PET-OMat-S (machine-learned potential) gives CoRu2Al2 (Imm2) a mean atomic volume of 13 Å^3/atom.
HISS gives MnFe3B4 (Pmm2) an electronic DOS in a window of about ±0.2 eV centered on the Fermi energy of 0.190 states/eV per atom, a near-EF spin polarization of -34.02 % and a maximum spin magnetic moment on a single atom of 3.048 Bohr magnetons.
MS2 gives HfTe3Se (No. 40) an electronic DOS in a window of about ±0.2 eV centered on the Fermi energy of 0.180 states/eV per atom.
HSE06+D3 gives C3H3BrN2O3 (No. 11) ((100) plane strained biaxially by -0.5%) a calculated Eg^dir of 4.300 eV, a strain energy of 0.099 meV atom⁻¹ and an average in-plane stress (tensile positive) of -0.125 GPa.
rMS-RPBEl predicts that TiPt3S4Se4 (P3m1) (at 1 GPa) has an electronic DOS in a window of about ±0.4 eV centered on the Fermi energy of 0.246 states/eV per atom.
OFR2 gives Li2TlGaSe4 (No. 42) (remark: doubtful: it includes the strain energy of another functional's geometry) a relative energy vs. I-4 ordering of 5.488 meV atom⁻¹.
DFT (PBEsol) gives CdNi2 (No. 62) an electronic DOS in a window of about ±0.4 eV centered on the Fermi energy of 1.308 states/eV per atom, a near-EF spin polarization of -11.58 %, a polycrystalline shear modulus in the Voigt-Reuss-Hill approximation of 56.93 GPa, a Hill-averaged Young's modulus of 152.5 GPa, a largest normal-mode wavenumber at the simulation cell's Brillouin-zone center of 248.4 1/cm and a maximum spin magnetic moment on a single atom of 0.102 Bohr magnetons.
r2SCAN+D3(BJ) predicts that wurtzite InP (No. 186) (+1.5% [0001]/[1-100] shear strain) has a mh* (harmonic average over directions) of 0.204 mₑ. Experiment gives InP (P63mc) a hole mass of 0.81 m_e (nanostructure, along c, magneto-photoluminescence up to 29 T).
rev-vdW-DF2 gives La2GeCl2 (R-3m) (+0.8% biaxial strain in the (0001) plane) a mean atomic volume of 31 Å^3/atom.
DFT (PBEsol) gives ordered Ga0.5Al0.5P (No. 156) ((0001) plane strained biaxially by -2%) an electron effective mass of 0.27 mₑ.
hybrid DFT (HSE06) gives Ni3Co3Ga2 (No. 47) ((001) plane strained biaxially by +2.4%) (remark: doubtful: the cell isn't fully relaxed) an electronic DOS in a window of about ±0.2 eV centered on the Fermi energy of 0.260 states/eV per atom, a near-EF spin polarization of 2.31 %, a maximum spin magnetic moment on a single atom of 2.219 Bohr magnetons and an average in-plane stress (tensile positive) of 0.786 GPa.
DFT-LDA predicts that CBr4N2S3 (No. 33) (pressure: 2 GPa) has a calculated bandgap energy of 1.2 eV.
SCAN gives AgIn8 (No. 139) (pressure: 2 GPa) an electronic DOS in a window of about ±0.2 eV centered on the Fermi energy of 0.401 states/eV per atom.
DFT-LDA predicts that CsCrSO6 (P312) (spins parallel) has a maximum spin magnetic moment on a single atom of 0.909 Bohr magnetons.
hybrid DFT (HSE06) gives Dy3Zn3Si2Ge (No. 189) a calculated bandgap energy of 0.0 eV.
hybrid DFT (HSE06) predicts that chalcopyrite MgSiP2 (uniaxial strain ∥ [110]: -4.5%) has a mean lateral strain ε_lat of 1.573 %.
DFT (PBEsol) predicts that PdPt4 (No. 12) (uniaxial strain ∥ [010]: +1%) has a mean atomic volume of 15 Å^3/atom.
SCAN+rVV10 predicts that YMnPdP2 (No. 119) (fixed YMnNiP2 cell) has an electronic DOS in a window of about ±0.2 eV centered on the Fermi energy of 0.413 states/eV per atom.
DFT (r2SCAN) gives Ni2Co3Ru5 (No. 38) (ordered, space group Amm2, 60% unlike pairs) an electronic DOS in a window of about ±0.2 eV centered on the Fermi energy of 1.086 states/eV per atom, a near-EF spin polarization of -17.56 % and a maximum spin magnetic moment on a single atom of 1.909 Bohr magnetons.
DFT (r2SCAN) gives V2S3 (No. 167) an E_f of -1.1 eV atom⁻¹.
r2SCAN+rVV10 gives Ti2TaSe2Te4 (No. 156) a density of 6.554 g cm⁻³, a mean nearest-neighbour distance of 2.721 Å, a lattice parameter a of 3.638 Å, a cell parameter along the c axis of 20.89 Å and a ⟨d⟩ from the Ta site to its 6 NNs of 2.787 Å.
WC gives Rb2Se5 (No. 12) (remark: without LO-TO splitting) a highest phonon wavenumber at q = 0 (without LO–TO splitting) of 233 1/cm.
DFT (r2SCAN) predicts that Zn3InAlSe6 (No. 146) ((0001) plane strained biaxially by -1.5%) has an absorption edge at α = 10 μm⁻¹ of 3.359 eV, a reflectance (589 nm) of 22.87 %, a n at 589 nm of 2.827, an optical extinction coefficient at a wavelength of 589 nm of 0.126, a n at 193 nm of 2.341 and an optical extinction coefficient at a wavelength of 193 nm of 2.050.
DFT-LDA gives RuFe2Al3 (No. 123) a net magnetic moment μ of 0.2 μB/atom.
HSE12 gives K2BaMnV2O8 (No. 164) (under biaxial strain of +2% in the (11-20) plane, other dimensions fixed) a maximum spin magnetic moment on a single atom of 4.591 Bohr magnetons.
DFT (r2SCAN) gives MgZn3SSe3 (No. 156) a bulk modulus of 63 GPa.
PET-OMat-S (machine-learned potential) predicts that In5GaAlP7 (R3m) (-2.4% biaxial strain in the (0001) plane) has a mean atomic volume of 24 Å^3/atom.
DFT-LDA predicts that HgMnH6 (C2/m) has a net magnetic moment μ of 0.4 μB/atom.
rev-vdW-DF2 gives Sn3Zr2SSe9 (No. 156) (ε = +3% along [11-20], all other strain components zero) (remark: doubtful: the gap is so narrow that the bands may be inverted) a mh* (harmonic average over directions) of 0.287 mₑ.
AK13 predicts that β-TeO2 (Pbca) (-4.5% biaxial strain in the (001) plane) has an electron effective mass of 0.60 mₑ.
hybrid DFT (HSE06) predicts that Rb2HfClBr5 (No. 107) has an E_f of -1.9 eV atom⁻¹.
DFT-LDA gives Y3Co3Ge (No. 63) an electronic DOS in a window of about ±0.4 eV centered on the Fermi energy of 1.130 states/eV per atom.